{"compound": "HfZrTi2O8", "space_group": "P2", "system": "neutral Zr-on-Ti antisite (site 2 of 2), 24-atom cell, from the pure elements", "method": "PBEsol", "formation energy [eV]": -1.11}
{"compound": "CuAu-ordered InGaP2", "system": "Va_In (q = 0) defect, pure-element reservoirs, 32-atom supercell", "method": "PBE+D3", "remark": "doubtful: it includes the strain energy of another functional's geometry", "formation energy [eV]": 4.15}
{"compound": "rock-salt EuS", "space_group": "Fm-3m, #225", "system": "Sb_S defect, 25% Sb-doped", "method": "PBE+U", "density of states within about 0.4 eV of the Fermi level [states/eV per atom]": 0.594, "spin polarisation near the Fermi level [%]": 85.74, "net spin moment of the cell [μB]": 27.15, "largest spin moment on one atom [μB]": 6.841}
{"compound": "hexagonal Na3Sb", "space_group": "P63/mmc", "system": "Pb substituting for Na (11-fold site), 1 in 18", "method": "PET-OMat-S (machine-learned potential)", "substitution energy [eV]": 0.93}
{"compound": "(10-10) wurtzite BP surface", "system": "11.1 Å thin film", "method": "LDA", "ionization energy [eV]": 5.22}
{"compound": "Li2TaSbO6", "space_group": "R3", "system": "neutral Sb vacancy, 40-atom cell", "method": "LDA", "net spin moment of the cell [μB]": 4.999, "largest spin moment on one atom [μB]": 0.585}
{"compound": "(11-20) delafossite AgAlO2 surface", "space_group": "R-3m, #166", "system": "5.8 Å thin film", "method": "HSE06@PBE", "theoretical band gap [eV]": 2.84, "measured": "bulk AgAlO2 (R-3m): optical gap = 3.6 eV (powder, diffuse reflectance)"}
{"compound": "TiMoC", "space_group": "P3m1", "system": "N substituting for C, 1 in 9", "method": "SCAN", "remark": "doubtful: it includes the strain energy of another functional's geometry", "substitution energy [eV]": -1.49}
{"compound": "(111) L12 TaCo3 surface", "system": "4.1 Å thin film", "method": "PBEsol", "density of states within about 0.2 eV of the Fermi level [states/eV per atom]": 1.880}
{"compound": "C1 Hf1 N1 Nb1", "space_group": "R3m, #160", "system": "Va_Nb (q = 0) defect, 28-site supercell", "method": "PBE", "density of states within about 0.4 eV of the Fermi level [states/eV per atom]": 0.264}
{"compound": "indium aluminum antimonide (InAl2Sb3)", "space_group": "P3m1, #156", "system": "(11-20) surface, 8.8 Å thin film", "method": "LDA", "surface energy [J/m2]": 0.61}
{"compound": "Ga2 N1 P1", "space_group": "P3m1, #156", "system": "S_N defect, 1 out of 9", "method": "PBEsol", "remark": "doubtful: it includes the strain energy of another functional's geometry", "substitution energy [eV]": -0.80}
{"compound": "titanium oxide (TiO2)", "space_group": "Pnma, #62", "system": "(010) surface, 7.5 Å thin film", "method": "revPBE", "ionization energy [eV]": 7.53, "measured": "TiO2 (anatase, I41/amd): ionisation energy = 7.3 eV (valence band maximum relative to vacuum)"}
{"compound": "In5Ga2Sb7", "space_group": "R3m", "method": "r2SCAN", "remark": "doubtful", "density of states within about 0.4 eV of the Fermi level [states/eV per atom]": 0.032}
{"compound": "3R-MoSSe", "system": "two-dimensional (2D) nanosheet, 2 ML", "method": "PBE", "remark": "doubtful", "ionization energy [eV]": 4.28}
{"compound": "PdNi", "system": "(100) film, about 13 Å thick ({111} on the underlying cubic axes)", "method": "vdW-DF-C09", "density of states within about 0.2 eV of the Fermi level [states/eV per atom]": 1.624, "spin polarisation near the Fermi level [%]": -78.99, "largest spin moment on one atom [μB]": 0.855}
{"compound": "zinc-blende AlP", "space_group": "F-43m", "system": "(110) surface, 3.9 Å film", "method": "PBE", "electron affinity [eV]": 3.74}
{"compound": "NaNbO3", "space_group": "R3c", "method": "MACE-MPA-0 (machine-learned potential)", "elastic constant C44 [GPa]": 31.92, "Poisson's ratio (Hill average)": 0.317, "longitudinal speed of sound in a polycrystal [km/s]": 5.917, "transverse speed of sound in a polycrystal [km/s]": 3.061, "elastic Debye temperature [K]": 438.4}
{"compound": "tungsten molybdenum silicide (WMoSi4)", "space_group": "Cmme, #67", "system": "(110) surface, 3.9 Å thin film", "method": "PET-OMat-S (machine-learned potential)", "surface energy [J/m2]": 2.43}
{"compound": "(10-11) AlB2-type ScB2 surface", "space_group": "P6/mmm, #191", "system": "10.7 Å thin film", "method": "LDA", "work function [eV]": 4.01, "measured": "ScB2 (P6/mmm): work function = 2.9 eV (Richardson constant 4.6, thermionic emission)"}
{"compound": "zirconium boride (ZrB12)", "space_group": "Fm-3m, #225", "method": "MACE-MPA-0 (machine-learned potential)", "volume [Å³/atom]": 7.8, "measured": "volume = 7.81 Å³/atom (140 K, diffraction)"}
{"compound": "aluminum tantalum oxide (AlTaO4)", "space_group": "C2/m, #12", "system": "(001) surface, 18.6 Å thin film", "method": "PBE0@PBE", "electron affinity [eV]": 2.08}
{"compound": "(11-20) Hg1 Se1 Te1 Zn1 surface", "space_group": "R3m, #160", "system": "8.6 Å thin film", "method": "PBEsol", "surface energy [J/m2]": 0.25}
{"compound": "Cs2HfCl6", "space_group": "Fm-3m", "system": "S substituting for Cl, 1 in 24", "method": "HSE06", "net spin moment of the cell [μB]": 1, "largest spin moment on one atom [μB]": 0.507}
{"compound": "NiAl intermetallic", "space_group": "R-3m, #166", "system": "(10-10) surface, 4.7 Å thin film", "method": "PBEsol", "surface energy [J/m2]": 1.71}
{"compound": "(11-20) S3 Se2 Zn5 surface", "space_group": "R3m, #160", "system": "7.7 Å thin film", "method": "PBEsol", "mean distance to the nearest neighbour [Å]": 2.304, "distance between the film's outermost nuclei [Å]": 6.485, "shortest distance between two atoms [Å]": 2.240}
{"compound": "thallium lead iodide (TlPbI3)", "space_group": "Cmcm, #63", "method": "AM05", "theoretical band gap [eV]": 2.02, "measured": "band gap = 2.3 eV (indirect)"}
{"compound": "sodium palladium arsenide (Na2PdAs2)", "space_group": "Cmcm, #63", "method": "PBE", "volume [Å³/atom]": 23.4}
{"compound": "Zn3S2Se", "space_group": "Imm2", "system": "(010) surface, 11.6 Å film", "method": "PBEsol+U", "remark": "doubtful: it includes the strain energy of another functional's geometry", "surface energy [J/m2]": 0.57}
{"compound": "Ge1 Si1", "space_group": "Cm, #8", "system": "Va_Ge (q = 0) defect (site 1 of 5), 30-site supercell", "method": "PBEsol", "mean outward shift of the defect site's first shell of neighbours [Å]": -0.366, "largest shift of a host atom [Å]": 0.411}
{"compound": "Hf1 Pt1 S2 Se2", "space_group": "Imm2, #44", "system": "Ta_Hf defect, 1 out of 4", "method": "r2SCAN+D3(BJ)-ATM", "remark": "doubtful: it includes the strain energy of another functional's geometry", "substitution energy [eV]": 1.80}
{"compound": "C1 Ga2 O1", "space_group": "P3m1, #156", "method": "LDA", "density of states within about 0.4 eV of the Fermi level [states/eV per atom]": 0.108}